{"compound": "LiZnPO4", "space_group": "I-4, No. 82", "method": "PBEsol", "elastic constant C13 [GPa]": 59.62, "elastic constant C33 [GPa]": 93.83, "elastic constant C44 [GPa]": 41.19, "Poisson's ratio (Voigt–Reuss–Hill average)": 0.313, "isotropic aggregate VP [km/s]": 5.597, "transverse acoustic velocity vT in polycrystalline form [km/s]": 2.920}
{"compound": "Cd2Sb2O7", "space_group": "C2/m, No. 12", "method": "PBEsol", "mean bond length between the Cd site and its 6 nearest neighbours [Å]": 2.305}
{"compound": "Sn3GeS2Se6", "space_group": "P3m1, No. 156", "method": "rVV10", "remark": "without LO-TO splitting", "maximum zone-center phonon frequency (no LO-TO splitting) [cm-1]": 296}
{"compound": "Fe5Al2", "space_group": "R-3m, No. 166", "method": "r2SCAN-L", "mean density of states in a window of roughly ±0.2 eV centred on EF [states/eV per atom]": 0.607, "DOS spin polarization near EF [%]": -29.01, "highest spin magnetic moment among all atomic sites [μB]": 2.395}
{"compound": "Ti5S4", "space_group": "I4/m, No. 87", "method": "HSE06", "volume per atom [Å³/atom]": 16.1}
{"compound": "Sr2Pd2Ag", "space_group": "Immm, No. 71", "system": "shear strain of +1.5% between the [010] and [100] directions", "method": "MACE-MPA-0 (machine-learned potential)", "strain energy per atom [meV atom⁻¹]": 0.516, "τ [GPa]": 0.439}
{"compound": "PdAu2In", "space_group": "Fm-3m, No. 225", "method": "HSE06", "E_form [eV per atom]": -0.31}
{"compound": "L12 ZnPt3", "method": "MACE-MPA-0 (machine-learned potential)", "lowest Γ-point phonon frequency excluding acoustic modes (imaginary reported as negative) [cm-1]": 91.45}
{"compound": "RuRhZnSn", "space_group": "F-43m, No. 216", "method": "HSE06", "E_form [eV per atom]": -0.50}
{"compound": "TaNiP", "space_group": "P63/mmc", "method": "HSE06", "elastic constant C33 [GPa]": 332.1, "elastic constant C44 [GPa]": 133.3, "Poisson's ratio (Voigt–Reuss–Hill average)": 0.313, "isotropic aggregate VP [km/s]": 5.852, "transverse acoustic velocity vT in polycrystalline form [km/s]": 3.055, "Debye temperature ΘD from the average sound velocity [K]": 431.5}
{"compound": "Ta2C", "space_group": "R-3m, No. 166", "observed": "Ta2C (P-3m1): volume = 13.77 Å³/atom (293 K, diffraction)", "method": "PET-OMAD-S (machine-learned potential)", "volume per atom [Å³/atom]": 13.8}
{"compound": "Fe2Co", "space_group": "I4/mmm, No. 139", "system": "external pressure of 4 GPa", "method": "r²SCAN", "change in cell volume [%]": -1.928}
{"compound": "NaScSe2", "space_group": "I-42d", "method": "HSE06", "calculated energy band gap [eV]": 3.64}
{"compound": "YTiRuAg", "space_group": "P4mm", "system": "on the lattice of YScRuAg", "method": "r2SCAN+SOC", "mean density of states in a window of roughly ±0.2 eV centred on EF [states/eV per atom]": 0.817, "⟨vF⟩ [10⁵ m/s]": 3.000}
{"compound": "Mg2SeTe", "space_group": "P3m1, No. 156", "system": "external pressure of 3 GPa", "method": "r²SCAN", "volume per atom [Å³/atom]": 28.0}
{"compound": "Ge2SSe3", "space_group": "P-3m1", "method": "rVV10", "lowest Γ-point phonon frequency excluding acoustic modes (imaginary reported as negative) [cm-1]": 61.04}
{"compound": "LaTaO4", "space_group": "I41/a", "system": "+2.4% biaxial strain in the (001) plane", "observed": "unstrained LaTaO4 (Cmc21): volume = 13.61 Å³/atom (diffraction)", "method": "r2SCANh+SOC", "volume per atom [Å³/atom]": 14.5}
{"compound": "Sn2AlTaO6", "space_group": "R-3, No. 148", "system": "at the lattice parameters of Pb2AlTaO6", "method": "PBEsol", "average distance from each atom to its closest neighbor [Å]": 2.068, "mean bond length between the Sn site and its 12 nearest neighbours [Å]": 2.773}
{"compound": "Ba4Au4BiSb3", "space_group": "P-43m", "method": "r²SCAN", "remark": "without LO-TO splitting", "maximum zone-center phonon frequency (no LO-TO splitting) [cm-1]": 122}
{"compound": "CsKS", "space_group": "P42/mmc, No. 131", "method": "LDA", "calculated direct band gap [eV]": 1.852}
{"compound": "CsKLi2Te2", "space_group": "P4mm", "method": "rev-vdW-DF2", "volume per atom [Å³/atom]": 33.3}
{"compound": "Sc2ZrZn", "space_group": "P4/mmm, No. 123", "method": "rev-vdW-DF2", "lowest Γ-point phonon frequency excluding acoustic modes (imaginary reported as negative) [cm-1]": 103.6}
{"compound": "SrPd2Pt2Ag", "space_group": "Imm2", "method": "r2SCAN+SOC", "mean density of states in a window of roughly ±0.4 eV centred on EF [states/eV per atom]": 0.566, "mixing energy relative to SrPd4Ag and SrPt4Ag in the F-43m structure [meV atom⁻¹]": -3.359}
{"compound": "SrCd3In6O12Te", "space_group": "R3m", "method": "HSE06", "remark": "doubtful: it includes the strain energy of another functional's geometry", "mixing energy relative to Sr4In6O12Te and Cd4In6O12Te in the I-43m structure [meV atom⁻¹]": 2.071}
{"compound": "SrLa2S2F4", "space_group": "I4/mmm", "method": "HSE06", "volume per atom [Å³/atom]": 18.1}
{"compound": "AlSn2GeC3N", "space_group": "Pm", "method": "HSE06", "E_form [eV per atom]": 0.26}
{"compound": "MgZn5O6", "space_group": "P-3m1, No. 164", "system": "external pressure of 3 GPa", "method": "HSEsol", "calculated energy band gap [eV]": 3.19}
{"compound": "YScPd2", "space_group": "Fm-3m", "system": "on the lattice of YScCu2", "method": "SCAN", "mean density of states in a window of roughly ±0.2 eV centred on EF [states/eV per atom]": 0.557, "⟨vF⟩ [10⁵ m/s]": 7.126}
{"compound": "Y3Bi5O4", "space_group": "C2, No. 5", "system": "at the lattice parameters of Y3Sc5O4", "method": "HSEsol", "mean density of states in a window of roughly ±0.4 eV centred on EF [states/eV per atom]": 0.164}
{"compound": "2H-WSe2", "space_group": "P63/mmc, No. 194", "system": "[11-20] axis strained uniaxially by +3%", "observed": "WSe2 (P63/mmc): band gap = 1.2 eV (n-type)", "method": "HSEsol", "calculated energy band gap [eV]": 1.41}
{"compound": "Y2Co2Ga", "space_group": "Immm, No. 71", "method": "r²SCAN", "calculated energy band gap [eV]": 0.00}
{"compound": "YIrRh2C", "space_group": "P4/mmm, No. 123", "method": "MS1", "E_form [eV per atom]": -0.35}